Within PET-OMAD-S (machine-learned potential), ZrVWC₂ (space group R3m, rhombohedral) (remark: without LO-TO splitting) is found to have a highest-frequency Γ mode without LO–TO splitting of 674 cm-1.
MnFe₂Ni₉ (space group P3̄m1, trigonal) (under uniaxial strain of +3% in the [112̄0] direction, other dimensions fixed) was studied in GGA-PBEsol, where its density of states N(E) averaged over approximately E_F ± 0.4 eV equals 0.837 states/eV per atom, its spin polarization near the Fermi level equals -36.16 %, its maximum spin magnetic moment on a single atom equals 3.150 μ_B, its strain energy E_s equals 10.82 meV per atom and its σ_uniaxial (tensile > 0) equals 10.15 GPa.
Cd₂SSe (space group P3m1, trigonal) was studied in GGA-PBE (remark: without LO-TO splitting), where its highest-frequency Γ mode without LO–TO splitting equals 248 cm-1.
α-quartz-type CO₂ (at a pressure of 4 GPa) was studied in DFT-LDA (remark: doubtful: it includes the strain energy of another functional's geometry), where its enthalpy difference with respect to the P41212 structure equals 63.97 meV per atom.
Within PET-OMat-S (machine-learned potential), NaNiSe2 (space group C2/c) (+1% biaxial strain in the (001) plane) (remark: doubtful: it relaxed to a cell whose proportions differ from the given one's by over 8%) is found to have a strain energy E_s of 0.891 meV per atom and an average in-plane stress (σ_xx + σ_yy)/2 (tensile > 0) of 0.637 GPa.
A nanosheet of GaTe (fixed GaSe cell) was studied in GGA-PBEsol, where its electron effective mass m* equals 0.27 m₀.
In4Ga3AlN8 (space group P-4) was studied in PET-MAD-S 1.6 (machine-learned potential), where its lowest ω_opt(Γ) (< 0 if imaginary) equals 105.3 cm-1.
Within GGA-PBEsol, a nanosheet of WMoS₄ (remark: without LO-TO splitting) is found to have a highest-frequency Γ mode without LO–TO splitting of 460 cm-1.
Hg2Zn2S3Se (space group P3m1) was studied in DFT-LDA (remark: without LO-TO splitting), where its highest-frequency Γ mode without LO–TO splitting equals 325 cm-1.
Within rev-vdW-DF2, PbGe₃S₂Se₂ (space group Imm2, orthorhombic) is found to have a formation energy per atom of -0.34 eV atom⁻¹.
NbMo (space group Pm3̄m, cubic) was studied in r2SCAN meta-GGA, where its density of states N(E) averaged over approximately E_F ± 0.2 eV equals 0.561 states/eV per atom and its average band velocity magnitude at E_F equals 8.651 10⁵ m/s.
Within r²SCAN+rVV10, γ-Y₂Si₂O₇ (space group P2₁/c, monoclinic) is found to have an arithmetic mean of the Voigt and Reuss shear moduli of 65.55 GPa, an E_Hill of 170.9 GPa, a total-energy difference E − E_P21/m of -4.19 meV per atom, a Poisson's ratio (Hill) of 0.304 and a longitudinal sound velocity v_l (polycrystalline) of 7.549 km/s. In experiments on it, the shear modulus is 61 GPa (γ, ceramic), the Young's modulus is 155 GPa (γ, ceramic) and the Poisson's ratio is 0.27 (γ, ceramic).
Within PBE+D3(BJ), HfSnS₂Se₂ (space group P2/m, monoclinic) (+1.5% (100) biaxial strain) is found to have a V/N of 24.0 Å³/atom.
Within GGA-PBE, MgTiO3 (space group I4/mcm) (at 2 GPa) is found to have a lattice parameter a of 5.291 angstrom, a c-axis lattice parameter of 7.524 angstrom, a density ρ of 3.790 g/cm³, a mean NN distance of 1.992 angstrom, a shortest O–neighbor distance in the first coordination shell of 1.881 angstrom and a d_max from O to its first coordination shell of 1.970 angstrom. As measured, MgTiO3 (hexagonal, R-3) at ambient pressure has a density of 3.91 g/cm³.
BaYCuCoO5 (space group P4mm) was studied in GGA-PBEsol, where its V/N equals 12.0 Å³/atom.
Within HSE06@PBE, rhombohedral perovskite BiAlO₃ (-1.5% (0001) biaxial strain) is found to have a calculated band gap of 4.04 eV.
Within PET-OMAD-S (machine-learned potential), PtAu₃Sn₄ (space group P2/m, monoclinic) is found to have a V/N of 21.7 Å³/atom.
Sr2LuNbO6 (space group P4/mmm) was studied in DFT-LDA, where its density ρ equals 6.590 g/cm³, its mean NN distance equals 2.141 angstrom, its lattice parameter a equals 4.087 angstrom, its c-axis lattice parameter equals 8.132 angstrom and its average nearest-neighbor distance at the 6-coordinate Lu site equals 2.082 angstrom.
LiCoF₄ (space group P2₁/c, monoclinic) (FM) was studied in r2SCAN meta-GGA, where its maximum spin magnetic moment on a single atom equals 3.084 μ_B. As measured, LiCoF4 (P21/c) has an ordered moment of 3.62 μB (for Co, at 2 K, by neutron diffraction, on a powder).
Within GGA-PBE, HfTi₃N₄ (space group C2/m, monoclinic) ((001) biaxial strain, ε_∥ = +4.5%, ε_⊥ = 0) is found to have a density of states N(E) averaged over approximately E_F ± 0.2 eV of 0.510 states/eV per atom, a strain energy E_s of 72.99 meV per atom and an average in-plane stress (σ_xx + σ_yy)/2 (tensile > 0) of 22.93 GPa.
Within GGA-PBEsol, HfZrNb₂O₈ (space group Pm, monoclinic) (-0.75% strain applied along the [001] axis) is found to have a V/N of 10.9 Å³/atom.
diamond cubic Si was studied in modified Tersoff (force field), where its V/N equals 20.1 Å³/atom. When it is measured, the volume is 20.02 Å³/atom (298 K, diffraction).
Within MS2, Tl2SnGeCl6 (space group Pm) is found to have a hole conductivity effective mass (directional harmonic mean) of 1.091 m₀.
NaSr₂LaTi₄O₁₂ (space group P4̄2m, tetragonal) (-0.8% (001) biaxial strain) was studied in PET-OMat-S (machine-learned potential), where its V/N equals 11.9 Å³/atom.
Within GGA-PBEsol, cubic Cs₂AgSbCl₆ ((001) biaxial strain, ε_∥ = +3%, ε_⊥ = 0) is found to have a static relative permittivity of 19.2.
Within r2SCAN meta-GGA, BaSrMn2O6 (space group P-6m2) (remark: not the ground state) is found to have a net magnetization of 0.60 Bohr magnetons per atom.
A sheet of GaSe (+1.5% uniaxial strain in its plane, at right angles to a shortest lattice vector) was studied in GGA-PBE (remark: without LO-TO splitting), where its highest-frequency Γ mode without LO–TO splitting equals 291 cm-1.
Within DFT-LDA, Cu (space group Fm-3m) is found to have a compression modulus of 187 GPa. Experiment gives it a bulk modulus of 137.3 GPa (fcc, 300 K, resonant ultrasound spectroscopy).
ZrTe₂ (space group P3̄m1, trigonal) was studied in r²SCAN+rVV10, where its density of states N(E) averaged over approximately E_F ± 0.2 eV equals 0.278 states/eV per atom and its average band velocity magnitude at E_F equals 5.206 10⁵ m/s.
KV₄Mn₃O₁₂ (space group P1, triclinic) was studied in PBE+U, where its V/N equals 10.7 Å³/atom.
Within DFT-LDA, AuCu₅Cl₆ (space group R3, rhombohedral) (remark: doubtful: it relaxed to a cell whose proportions differ from the given one's by over 8%) is found to have a formation energy per atom of -0.51 eV atom⁻¹.
Within DFT-LDA, a nanosheet of GeBi₂Te₄ is found to have a lowest ω_opt(Γ) (< 0 if imaginary) of 32.11 cm-1.